Calculated properties

Q: What does HSE12s give for Al1 Au1 Ca1 Si2 (I-4m2)?
A: The volume per atom is 18.7 Å³/atom.

Task: estimate the rev-vdW-DF2 result for Cs1 Li1 Na1 S4 Ta1 (I-4) (at 2 GPa).
Answer: volume per atom 26.0 Å³/atom

Q: What does r2SCAN+D3(BJ) give for S (C222<sub>1</sub>)?
A: The volume per atom is 24.8 Å³/atom.
Measurements on S (Fddd) find a volume of 25.78 Å³/atom (diffraction).

Task: estimate the DFT (PBEsol) result for Nb1 W1 (Cmme).
Answer: volume per atom 16.5 Å³/atom

Task: estimate the hybrid DFT (HSE06) result for Be2 Hg4 Se1 Te5 (Cm).
Answer: volume per atom 29.1 Å³/atom

Q: What does MACE-MPA-0 (machine-learned potential) give for Cd3 Hg2 Se4 Te1 (Cm)?
A: The volume per atom is 31.8 Å³/atom.

Q: What does MACE-MPA-0 (machine-learned potential) give for C2 N3 Nb2 W3 (P-6m2)?
A: The volume per atom is 10.4 Å³/atom.

Task: estimate the DFT (PBEsol) result for C1 Ge3 Pb4 (Amm2).
Answer: volume per atom 29.6 Å³/atom

Task: estimate the DFT (PBEsol) result for F6 Hg1 Na1 Rb2 (Fm-3m).
Answer: volume per atom 17.0 Å³/atom

Q: What does DFT (r2SCAN) give for Ag1 Au5 Ca2 Ga4 (Immm)?
A: The volume per atom is 19.4 Å³/atom.

Task: estimate the r2SCAN+SOC result for In2 Ti2 Zn1 Zr1 (I4/mmm).
Answer: volume per atom 18.7 Å³/atom

Q: What does PET-OMAD-S (machine-learned potential) give for ScAlN2 (C2/m) (+1% uniaxial strain along [100])?
A: The volume per atom is 9.9 Å³/atom.